Simulation summary

Ag5 Zn1 (space group P4/mmm, No. 123) by PBEsol => average volume per atom 16.2 Å³ per atom
N6 Sr1 (space group Fddd, No. 70), at p = 2.5 GPa by HSE06 => average volume per atom 14.3 Å³ per atom
Hg4 S1 Se1 Te2 (space group Amm2, No. 38) by PET-OMAD-S (machine-learned potential) => average volume per atom 30.7 Å³ per atom
alpha-TiPt, under biaxial strain of -2% in the (001) plane by SCAN+rVV10 => average volume per atom 14.6 Å³ per atom [observed: unstrained TiPt (Pm-3m): volume 16.26 Å³/atom (diffraction)]
C1 Sc1 Te1 Y1 (space group P$\bar{3}$m1, No. 164) by BEEF-vdW => average volume per atom 20.5 Å³ per atom
In1 Pd3 (space group Pm$\bar{3}$m, No. 221), under biaxial strain of +1.5% in the (111) plane by MACE-MPA-0 (machine-learned potential) => average volume per atom 17.1 Å³ per atom
Pt5 W1 (space group R32, No. 155) by EAM (force field) => average volume per atom 15.7 Å³ per atom
Ag2 Ni1 Y3 (space group P4/mmm, No. 123) by MACE-MPA-0 (machine-learned potential) => average volume per atom 22.8 Å³ per atom